Simulation summary

crystal	symmetry	case	theory	remark	result	experiment
Cs2FeGaS4	C2, monoclinic	-	WC	doubtful	hole effective mass (harmonic mean over directions) 2.878 m_e	-
Nb2CSi	R-3m	-	DFT (PBE)	-	N(E) within ~0.2 eV of E_F 0.689 states/eV per atom; mean carrier speed at the Fermi energy 4.676 10⁵ m/s	-
GeSi2N4	Pm	-	PET-OMAD-S (machine-learned potential)	-	formation energy from the elements -0.89 eV per atom	-
WAl	P-6m2, hexagonal	-	DFT (PBE)	-	volume 15.7 Å³ per atom	-
Mg14AgSb	P-6m2, hexagonal	+2% axial strain in the [0001] direction	DFT (PBEsol)	-	volume 22.0 Å³ per atom	-
InSrN	P42/mmc, tetragonal	-	DFT (PBE)	-	single-crystal elastic constant C33 71.31 GPa; single-crystal elastic constant C44 24.18 GPa; Poisson's ratio (Voigt–Reuss–Hill average) 0.248; polycrystalline longitudinal sound velocity 4.163 km s⁻¹; S-wave velocity of the polycrystalline material 2.410 km s⁻¹; Debye characteristic temperature from elastic data 281.2 K	-
Cd2SeTe	R3m	-	DFT (PBE)	-	cell parameter a 4.533 Å; c-axis length 22.20 Å; density ρ 5.440 g/cm3; mean NN distance 2.730 Å; d_min(Cd–any atom) 2.679 Å	-
V4TlO10	C2/m, monoclinic	-	PBE+U	-	net magnetization 0.07 μB per atom	-
cubic La2O3	Ia-3	-	PBE0	-	theoretical band gap 5.68 eV	La2O3 (C-form, Ia-3): optical gap = 5.6 eV (film, onset of strong absorption, UV absorption edge)
Ta2Co	I4/mcm, tetragonal	-	MS2	-	N(E) within ~0.2 eV of E_F 0.883 states/eV per atom	-
delta-AuSn	P63/mmc	-1.5% biaxial strain in the (11-20) plane	DFT (PBEsol)	-	cell parameter a 4.307 Å; c-axis length 5.451 Å; density ρ 11.78 g/cm3; mean NN distance 2.786 Å; smallest first-neighbour distance of tin 2.846 Å; maximum first-shell bond length around tin 2.858 Å	unstrained AuSn (NiAs-type hexagonal, P63/mmc): a = 4.322, c = 5.523 Å (literature experimental structure); unstrained AuSn (δ, P63/mmc): density = 11700 kg/m³
SnGeCO	P3m1, trigonal	-	r2SCAN+rVV10	-	formation energy from the elements 0.12 eV per atom	-